Calculated properties

1. Sc3InAl2N6 in #8: DFT-PBEsol calculated minimum direct band gap 2.212 eV
2. Al2PAs in #115: PBEsol0 calculated minimum direct band gap 2.841 eV
3. Pb2HfZrO6 in #123, at p = 6 GPa: DFT-PBEsol calculated minimum direct band gap 2.376 eV
4. wurtzite CdTe in P63mc: PBE0 calculated minimum direct band gap 2.038 eV; vs measured: CdTe (P63mc): band gap = 1.47 eV (film, UV-Vis absorption)
5. MgBi2SnO6 in #8: DFT-HSE06 (remark: doubtful: the step to a band edge, which was taken from another method's bands, may not hold here) calculated minimum direct band gap 4.295 eV
6. Ba2ZrTiO6 in Amm2, +3% biaxial strain in the (001) plane: rev-vdW-DF2 calculated minimum direct band gap 2.968 eV
7. Ge2CO2 in #119: r2SCANh calculated minimum direct band gap 2.687 eV
8. Ta2O5 in #25, uniaxial [010] strain of +1.6%: PBE0@PBE calculated minimum direct band gap 5.049 eV; vs measured: unstrained Ta2O5 (Amm2): band gap = 4.0 eV (powder, diffuse reflectance)